DFT results

Crystal; Space group; System; expt.; Functional; Calculated energy gap [eV]
Bi2SbGaTe6; Pm; sheet, 2 layers; -; HSE06; 0.43
Y3Rh2Au3; -; (10-10) film, about 12 Å thick (on the ordered crystal's own axes), with Co for the outermost Rh; -; HISS; 0.00
tetragonal barium platinum silicide (BaPt4Si4); I4/m; (001) surface plane, 4.6 Å thick layer; -; PBEsol; 0.00
orthorhombic barium magnesium fluoride (BaMgF4); Cmc2_1; (010) surface plane, 7.3 Å thick layer; bulk BaMgF4 (Cmc21): optical gap = 9.5 eV (absorption onset from transmission and excitation spectra); BEEF-vdW; 6.45
CdCN2; R-3m; (10-10) surface, 6.1 Å film; -; LDA; 0.55
tetragonal strontium palladium antimonide (SrPdSb); I4_1md; (100) surface plane, 9.0 Å thick layer; -; HSE06; 0.00
Sc2Ag2SnS6; C2/m; -; -; HSE06; 1.51
monoclinic Pb6S5Te; C2/m; (010) surface plane, 12.8 Å thick layer; -; sX-LDA; 1.40
tetragonal UPTe; I4/mmm; -; -; PBEsol; 0.00
tetragonal PdCu2Al3 intermetallic; P4/mmm; -; -; vdW-DF3-opt2; 0.00
monoclinic zirconium tin telluride (ZrSnTe4); P2/m; -; -; rMS-RPBEl; 0.00
Y2ScGa3O9; P63; -; -; TASK; 4.53
trigonal KCsSSe; P3m1; -; -; HSE06; 2.19
tetragonal ZrTaAg intermetallic; P4/nmm; (100) surface plane, 5.1 Å thick layer; -; r2SCAN; 0.00
monoclinic TiCu4GeSe6; Cm; -; -; HSE06; 0.68
Rb2WF4Cl2; C2/m; (010) surface, 12.3 Å film; -; PBEsol; 0.00